Simulation summary

RPBE gives HfTiO$_4$ (hafnium titanium oxide) [I$\bar{4}$m2] ((110) biaxial strain, ε = +1%) a mean atomic volume of 13.4 Å³ per atom.
DFT (PBE) gives NaLaTi$_2$O$_6$ (sodium lanthanum titanium oxide) [P4/mmm] (under an applied pressure of 12 GPa) a mean atomic volume of 11.2 Å³ per atom.
PET-OMat-S (machine-learned potential) predicts that TaVN$_2$ (tantalum vanadium nitride) [P$\bar{6}$m2] has a mean atomic volume of 9.8 Å³ per atom.
DFT (PBEsol) gives Ge$_3$Ir$_4$Si [Cm] a mean atomic volume of 15.7 Å³ per atom.
DFT (PBEsol) gives Zr6AlSb [P-6m2] (at 7.5 GPa) a mean atomic volume of 19.7 Å³ per atom.
DFT (PBE) predicts that BiCaHfO$_6$Sr [F$\bar{4}$3m] has a mean atomic volume of 15.3 Å³ per atom.
PET-OMat-S (machine-learned potential) predicts that Ga3AlO6 [R3] (+2% biaxial strain in the (0001) plane) has a mean atomic volume of 10.0 Å³ per atom.
PET-OMat-S (machine-learned potential) predicts that intermetallic FeCo$_3$PtNi$_3$ [P4mm] (+1% uniaxial strain parallel to [001]) has a mean atomic volume of 11.6 Å³ per atom.
PET-MAD-S 1.6+D3(BJ) (machine-learned potential) gives Hf$_3$ZrSe$_8$ (hafnium zirconium selenide) [C2/m] (P$\bar{3}$m1 atomic arrangement) a mean atomic volume of 25.2 Å³ per atom.
PET-OMAD-S (machine-learned potential) gives příbramite (CuSbSe2) [Pnma] a mean atomic volume of 23.0 Å³ per atom.
DFT (PBE) gives O$_5$SiZn$_3$ [P4/nmm] ((001) biaxial strain, ε = +1%) a mean atomic volume of 11.1 Å³ per atom.
r2SCAN meta-GGA gives intermetallic LiRhAl$_2$ [Fm$\bar{3}$m] ((001) biaxial strain, ε = +2%) a mean atomic volume of 13.8 Å³ per atom. Experiment gives unstrained LiRhAl2 (Fm-3m) a volume of 13.35 Å³/atom (diffraction).
MACE-MPA-0 (machine-learned potential) predicts that WMoO$_6$ (tungsten molybdenum oxide) [Imma] (+0.5% uniaxial strain parallel to [010]) has a mean atomic volume of 14.6 Å³ per atom.
r2SCAN+rVV10 predicts that B$_3$N$_2$P [P$\bar{6}$m2] has a mean atomic volume of 11.4 Å³ per atom.
SevenNet-l3i5 (machine-learned potential) predicts that HfZrO$_4$ (hafnium zirconium oxide) [I$\bar{4}$m2] has a mean atomic volume of 14.5 Å³ per atom.
WC gives TaNiSi (tantalum nickel silicide) [F$\bar{4}$3m] a mean atomic volume of 14.8 Å³ per atom.